At the GGA-PBEsol level, orthorhombic Sc$_{2}$GaN$_{3}$ (space group Immm) shows a density of 5.226 g/cm³, a mean distance to the nearest neighbour of 2.169 Å, a lattice constant a of 3.111 Å, a lattice constant b of 4.467 Å, a lattice constant c of 9.222 Å and a mean distance from the Ga site to its 6 nearest neighbours of 2.182 Å.
According to PET-OMat-S (machine-learned potential), hexagonal WO3 (space group P6/mmm) has a bulk modulus of 169 GPa. When WO3 (P21/c) is measured, the bulk modulus is 27 GPa.
According to GGA-PBE, tetragonal InAgO (space group P-42m) has a density of states within about 0.4 eV of the Fermi level of 0.213 states/eV per atom.
At the WC level, EuPdRuAs2 (space group P4/nmm) (remark: doubtful) shows a density of states within about 0.2 eV of the Fermi level of 0.761 states/eV per atom and a spin polarisation near the Fermi level of 53.92 %.
According to GGA-PBE, tetragonal PtPd$_{2}$NiSi$_{2}$ (space group P-4m2) ((100)-plane biaxial strain: +1.5%) has a density of states within about 0.2 eV of the Fermi level of 0.541 states/eV per atom.
According to MACE-MPA-0 (machine-learned potential), orthorhombic CoCu (space group Cmmm) has a lowest optical phonon at the zone centre (negative if imaginary) of -72.27 cm⁻¹.
According to HSE, orthorhombic Sr$_{2}$SnTiO$_{6}$ (space group Pmm2) (cell parameters taken from Ba$_{2}$SnTiO$_{6}$) has a calculated band gap of 3.5 eV.
At the HSE06@PBE level, trigonal WMoSeTe$_{3}$ (space group P3m1) shows a calculated band gap of 1.0 eV.
At the optB88-vdW level, GaP (space group P63/mmc) shows a volume of 25 Å³ per atom. Experiment gives GaP (F-43m) a volume of 20.24 Å³/atom (diffraction).
According to PET-OMat-S (machine-learned potential), NbCo4Ni3Si4 (space group Pm) has a volume of 12 Å³ per atom.
According to PET-OMat-S (machine-learned potential), tetragonal cadmium indium selenide (CdIn$_{2}$Se$_{4}$) (space group I-42m) (P = 3 GPa) has a volume of 28 Å³ per atom.
At the GGA-PBE level, Fe8Co7Ni (space group P4/mmm) (-0.5% biaxial strain in the (001) plane) shows a lattice constant a of 2.833 Å, a lattice constant c of 22.88 Å, a density of 8.301 g/cm³, a mean distance to the nearest neighbour of 2.459 Å, a shortest distance from Co to its first shell of neighbours of 2.449 Å and a longest distance from Co to its first shell of neighbours of 2.463 Å.
According to HSE06@PBE, orthorhombic AgCd$_{2}$InS$_{4}$ (space group Pmn2$_{1}$) (cell parameters taken from AgCd$_{2}$GaS$_{4}$) has a calculated smallest direct gap of 1.912 eV.
At the HSEsol level, HgBeS2 (space group P-6m2) shows a calculated band gap of 0.6 eV.
According to r²SCAN, tetragonal aluminum monoselenide (AlSe) (space group I4/mcm) has a lowest optical phonon at the zone centre (negative if imaginary) of -135.9 cm⁻¹.
According to GGA-PBE, orthorhombic Ti$_{3}$VO$_{8}$ (space group Immm) (remark: doubtful) has a density of states within about 0.4 eV of the Fermi level of 0.278 states/eV per atom and a spin polarisation near the Fermi level of 89.09 %.
At the GGA-PBE level, trigonal silicon carbide (SiC) (space group P3m1) shows a volume of 11 Å³ per atom. In experiments on SiC (51-layer polytype, R3m), the volume is 10.34 Å³/atom (diffraction).
At the PBE0 level, orthorhombic SnSi$_{2}$O$_{6}$ (space group C222) shows a calculated smallest direct gap of 5.891 eV.
At the SCAN level, Ti6CP5 (space group P2/m) (remark: doubtful: the average over energy may be far from the value at the Fermi level itself, and can even change the other way) shows a density of states within about 0.4 eV of the Fermi level of 0.538 states/eV per atom.
At the GGA-PBE level, rhombohedral LaBiRu$_{2}$O$_{6}$ (space group R32) (P = 7.5 GPa) shows a net magnetic moment of 0.2 μB per atom.
At the DFT-LDA level, monoclinic HfTi$_{2}$VO$_{8}$ (space group Pm) (uniaxial strain ε = +0.8% along [100]) shows a largest spin moment on one atom of 0.936 μB.
At the PET-OMat-S (machine-learned potential) level, orthorhombic In$_{2}$GaSb$_{3}$ (space group Imm2) (cell parameters taken from In$_{2}$AlSb$_{3}$) shows a shear modulus (Hill average) of 19.37 GPa, a Young's modulus (Hill average) of 49.59 GPa, a Poisson's ratio (Hill average) of 0.280, a longitudinal speed of sound in a polycrystal of 3.437 km/s, a transverse speed of sound in a polycrystal of 1.899 km/s and an elastic Debye temperature of 194.0 K.
At the PET-OMat-S (machine-learned potential) level, cubic lithium bismuthide (-2.25% uniaxial deformation along [111], cell otherwise fixed) (remark: without LO-TO splitting) shows a highest zone-center phonon frequency of 338 cm⁻¹.
At the r²SCAN level, monoclinic Ti$_{4}$FeS$_{8}$ (space group C2/m) (P = 2.5 GPa) shows a density of states within about 0.4 eV of the Fermi level of 0.439 states/eV per atom.
At the GGA-PBE level, orthorhombic Ta$_{3}$TiC$_{4}$ (space group Pmmm) (+3% uniaxial deformation along [010], cell otherwise fixed) (remark: doubtful: the k-mesh, or the interpolation on it, may be too coarse) shows a density of states within about 0.2 eV of the Fermi level of 0.341 states/eV per atom.
At the DFT-LDA level, MnSe (space group F-43m) (no spin) shows a lattice constant a of 5.174 Å, a density of 6.421 g/cm³ and a mean distance to the nearest neighbour of 2.241 Å. In the lab, MnSe (cubic, Fm-3m) shows a density of 5.45 g/cm³ (298 K). In the lab, MnSe (β, zinc blende, F-43m) shows a = 5.88 Å.
At the rev-vdW-DF2 level, tetragonal Mg$_{2}$CdGeO$_{4}$ (space group P4mm) shows a density of 4.779 g/cm³, a mean distance to the nearest neighbour of 2.065 Å, a lattice constant a of 3.887 Å, a lattice constant c of 6.845 Å and a mean distance from the Ge site to its 4 nearest neighbours of 2.114 Å.
According to MACE-MPA-0 (machine-learned potential), trigonal MgCd$_{2}$S$_{2}$Se (space group P3m1) has an elastic constant C44 of 13.31 GPa, a Poisson's ratio (Hill average) of 0.359, a longitudinal speed of sound in a polycrystal of 4.096 km/s, a transverse speed of sound in a polycrystal of 1.919 km/s and an elastic Debye temperature of 215.5 K.
At the PBE+U level, Li2VNbO6 (space group R-3) shows a hole mass (harmonic mean over directions) of 2.043 m_e.
According to GGA-PBEsol, trigonal MoVC$_{2}$ (space group P-3m1) has a formation energy of -0.1 eV per atom.
At the GGA-PBE level, Ba10As5ClBr4 (space group R-3m) shows a volume of 40 Å³ per atom.
According to GGA-PBE, trigonal Mg$_{2}$CuPAs (space group P3m1) has a formation energy of -0.4 eV per atom.